| formula | symmetry | case | functional | remark | result | observed |
|---|---|---|---|---|---|---|
| AlB2-type TiB2 | P6/mmm | +1.2% biaxial strain in the (10-10) plane | LDA | - | N(E) within ~0.2 eV of E<sub>F</sub> 0.141 states/eV per atom | - |
| Hf2ZrS4Te2 | P3m1 | - | LDA | - | N(E) within ~0.2 eV of E<sub>F</sub> 0.272 states/eV per atom | - |
| As<sub>2</sub>Ga<sub>6</sub>P<sub>3</sub>Sb | P-4m2, No. 115 | - | GFN1-xTB (tight binding) | - | bulk modulus B 63 GPa | - |
| AsAu<sub>2</sub>S<sub>4</sub>Sb | P1, No. 1 | - | PBEsol+D3(BJ) | - | m<sub>e</sub>* 0.39 m_e | - |
| HfOHI | R-3m | - | r²SCAN+D3(BJ) | - | direction-averaged hole mass m<sub>h</sub> (harmonic mean) 0.504 m_e | - |
| Ag<sub>2</sub>BaPb<sub>2</sub> | I4/mmm, No. 139 | - | HSE12s+SOC | - | calculated band gap 0.00 eV | - |
| AgLi<sub>2</sub>Pd<sub>3</sub>Sc<sub>6</sub> | Immm, No. 71 | - | r²SCAN+D3(BJ)-ATM | - | volume per atom 18.3 Å^3/atom | - |
| In<sub>2</sub>PdPtTi<sub>2</sub>Zn<sub>2</sub> | P-4m2, No. 115 | - | r2SCAN | - | volume per atom 16.4 Å^3/atom | - |
| F<sub>6</sub>InSbV | P3, No. 143 | (0001) in-plane biaxial strain of +2% | LDA | - | maximum site-projected spin moment 2.297 Bohr magnetons | - |
| Ni2AgSn2 | P3m1 | - | SCAN+rVV10 | - | calculated band gap 0.00 eV | - |
| As<sub>2</sub>Fr<sub>2</sub>Ga<sub>2</sub>O | C2/m, No. 12 | - | r²SCAN+D3(BJ) | doubtful | one-third of the trace of the high-frequency dielectric tensor 6.584; isotropically averaged refractive index n(λ → ∞) 2.566 | - |
| PdSe<sub>2</sub> | P2<sub>1</sub>/c, No. 14 | (001) in-plane biaxial strain of +2% | rVV10 | without LO-TO splitting | ω<sub>max</sub>(Γ) 232 cm^-1 | unstrained PdSe2 (orthorhombic puckered pentagonal layered, Pbca): highest zone-centre phonon 271.5 cm⁻¹ (300 K, Raman) |
| S<sub>2</sub>Se<sub>4</sub>Sn<sub>2</sub>Zr | P3m1, No. 156 | under uniaxial strain of -1.2% in the [0001] direction | HSE06+D3(BJ) | - | calculated band gap 1.03 eV | - |
| AgSn2 | P63/mmc | - | LDA | - | calculated band gap 0.00 eV | - |
| CoO<sub>2</sub>Pt delafossite | - | +4.5% shear, axes [1-100] and [11-20] | PBEsol | - | electron-phonon resistivity at 300 K 4.0 μΩ-cm | unstrained CoO2Pt (delafossite, R-3m): resistivity 2.1 μΩ cm (single crystal, in the basal plane, 295 K, four-probe a.c. transport) |
| C<sub>3</sub>F<sub>3</sub>La<sub>2</sub>O<sub>9</sub>Y | Amm2, No. 38 | - | r2SCAN | - | average distance from Y to its 11 nearest neighbors 2.551 Å | - |